LiI [P-3m1], under uniaxial strain of +0.5% in the [1-100] direction by vdW-DF2 → atomic volume 34.6 Å³/atom; vs expt.: unstrained LiI (Fm-3m): volume = 27.00 Å³/atom (diffraction)
Nb2MoAu [P4/mmm] by PBEsol → atomic volume 16.8 Å³/atom
trigonal Ti2C [R-3m] by MS0 → atomic volume 13.2 Å³/atom
Sb2O3 [P21/c] by rVV10 → atomic volume 16.8 Å³/atom; vs expt.: Sb2O3 (Fd-3m): volume = 17.34 Å³/atom (diffraction)
Fe5MoGe2 [P-4m2] by PET-OMat-S (machine-learned potential) → atomic volume 12.6 Å³/atom
SrNbF7 [P21/m] by PBEsol → atomic volume 13.1 Å³/atom
Li2Ga [Cmcm], under uniaxial strain of +1% in the [010] direction by r2SCAN → atomic volume 15.3 Å³/atom; vs expt.: unstrained Li2Ga (Cmcm): volume = 15.83 Å³/atom (diffraction)
Li3SbS4 [I-42m] by r2SCAN → atomic volume 21.8 Å³/atom
TiNb2CN2 [I4/mmm] by HISS → atomic volume 10.4 Å³/atom
ilmenite NiTiO3 [R-3], -0.5% uniaxial strain along [0001] by B3LYP (remark: not the ground state) → atomic volume 10.3 Å³/atom; vs expt.: unstrained NiTiO3 (R-3): volume = 10.11 Å³/atom (diffraction)
TiTaW4 [Cmmm] by EAM (force field) → atomic volume 16.4 Å³/atom
NaAuTe [F-43m] by PBEsol → atomic volume 25.2 Å³/atom; vs expt.: NaAuTe (P63/mmc): volume = 25.54 Å³/atom (diffraction)
WGe5C6 [C222], pressurized to 12 GPa by HSEsol → atomic volume 11.5 Å³/atom
GaB3Sb3As [Pmm2] by HSE06 → atomic volume 19.1 Å³/atom
La2Pb2S3OCl2 [Pm] by MACE-MPA-0 (machine-learned potential) → atomic volume 32.3 Å³/atom
SiSn [Pmma] by TPSS → atomic volume 27.4 Å³/atom
Pd2AuZn6 [P-62m] by rev-vdW-DF2 → atomic volume 15.0 Å³/atom
stannite-type Zn2CuInS4 by r2SCAN → atomic volume 20.4 Å³/atom
Ca4AsSe2Cl [I4/mmm] by MACE-MPA-0 (machine-learned potential) → atomic volume 26.6 Å³/atom
Cd2AlBiO6 [R3] by PBEsol → atomic volume 12.4 Å³/atom
MoPt2 [Immm], +1.6% biaxial strain in the (100) plane by r2SCAN → atomic volume 15.4 Å³/atom; vs expt.: unstrained MoPt2 (Immm): volume = 14.77 Å³/atom (diffraction)
Mg2CdZnS4 [P-4m2] by TM → atomic volume 22.3 Å³/atom
Ga4AlP5 [Imm2] by LDA → atomic volume 19.8 Å³/atom
antiperovskite Mg3NBi by r2SCAN → atomic volume 17.0 Å³/atom
Sn3SSe5 [P3m1] by r2SCAN+rVV10 → atomic volume 25.8 Å³/atom
Y2ScAl6 [P6/mmm] by LAK → atomic volume 20.3 Å³/atom
In7Sn2 [P-31m], under biaxial strain of +0.8% in the (11-20) plane by OFR2 → atomic volume 26.0 Å³/atom
TiCrN [P4/nmm] by SCAN+rVV10 → atomic volume 10.2 Å³/atom
CrB3 [R-3m] by PBEsol → atomic volume 7.8 Å³/atom
HfTiIr6 [Fm-3m] by PET-MAD-S 1.6 (machine-learned potential) → atomic volume 14.8 Å³/atom
Ba5Au2O8 [I4/mmm] by SG4 → atomic volume 17.0 Å³/atom
Pb5Se4Te [Immm] by PET-OMat-S (machine-learned potential) → atomic volume 31.1 Å³/atom